Calculated properties

fergusonite praseodymium niobate by HSE06 (remark: 4f levels left out) => computed energy band gap 5.40 eV
Cu₂₃InLu₂₄O₇₂ [#2] by r2SCAN+U => computed energy band gap 0.54 eV
Sr11GeV24O72 [Pm] by HSE06 => computed energy band gap 2.81 eV
ordered In₀.₁₂₅Ga₀.₈₇₅Sb [#216] by HSE06+D3 => computed energy band gap 0.81 eV
Zn2GeSiN4 [P21] by HSE06 => computed energy band gap 4.13 eV
Ca2In2S5 [P-3m1] by DD-RSH-CAM with spin-orbit coupling => computed energy band gap 2.25 eV
B₂Gd₃H₃O₉ [#9] by HSE06 => computed energy band gap 7.05 eV
AlNZr₂ MAX phase by r2SCAN+rVV10 => computed energy band gap 0.00 eV
hexagonal yttrium oxysulfide by HSE06 => computed energy band gap 4.14 eV; vs measured: band gap = 4.6 eV
Ag₂CdS₃SeSi [#7] by HSE06 => computed energy band gap 2.37 eV
AsCdInS [#160] by an optimally tuned hybrid with spin-orbit coupling => computed energy band gap 0.95 eV
Ag2Ti4O9 [C2/m] by DD-r2SCANH with spin-orbit coupling => computed energy band gap 3.53 eV
InAlSb2 [P-4m2] by QSGW => computed energy band gap 1.55 eV
Al₁₅MnO₄₈W₈ [#5] by HSE06 => computed energy band gap 2.52 eV
Ba₂O₇Ta₂ [#74] by DD-r2SCANH with spin-orbit coupling => computed energy band gap 5.18 eV
CuAlSiSe4 [I-4] by HSE06 => computed energy band gap 3.14 eV
Cd3ZnO4 [Pmn21] by HSE06 => computed energy band gap 1.30 eV; vs measured: Cd3ZnO4 (alloy, Fm-3m): optical gap = 2.8 eV
Cu₈S₁₂Sn₃Ta [#1] by B3LYP => computed energy band gap 0.40 eV
Be₃Co₄V [#123] by r2SCAN => computed energy band gap 0.00 eV
layered perovskite potassium tetrafluorozincate by HSE06 => computed energy band gap 6.83 eV
Br₃CsZn [#15] by HSE06 => computed energy band gap 4.30 eV
tetragonal tin monoxide by r2SCAN+rVV10 => computed energy band gap 1.58 eV; vs measured: band gap = 0.7 eV
lithium ditungstate (Li₂W₂O₇) [#2] by DD-r2SCANH with spin-orbit coupling => computed energy band gap 6.48 eV; vs measured: band gap = 4.03 eV (powder, UV-Vis diffuse reflectance)
AgGaHg₂Se₄ [#121] by HSE06 => computed energy band gap 0.56 eV